DFT results

According to r²SCAN, Ca2YAl (P4mm) has a volume of 32 Å³/atom.

At the r²SCAN level, YWB4 (#55) shows a volume of 11 Å³/atom.

At the r2SCAN+rVV10 level, Cs2AgPmCl6 (#225) shows a volume of 31 Å³/atom.

According to r2SCAN+rVV10, Mg3(PO4)2·8H2O (C2/m) has a volume of 8 Å³/atom.

According to r²SCAN, PdAgAl2 (#123) has a volume of 15 Å³/atom.

According to r²SCAN, NaLi2PaS4 (#10) has a volume of 20 Å³/atom.

At the r²SCAN level, Rb2Zr(PO4)2 (#147) shows a volume of 17 Å³/atom.

According to r²SCAN, Ba2AgZn3In4 (#115) has a volume of 26 Å³/atom.

At the r2SCAN+rVV10 level, KThPt2Sb2 (#164) shows a volume of 27 Å³/atom.

At the r2SCAN+rVV10 level, AlH5 (#10) shows a volume of 9 Å³/atom.

According to r2SCAN+rVV10, SrPb2I6 (C2/m) has a volume of 44 Å³/atom.

At the r²SCAN level, HT-TbTiGe shows a volume of 21 Å³/atom. In experiments on TbTiGe (P4/nmm), the volume is 20.76 Å³/atom (diffraction).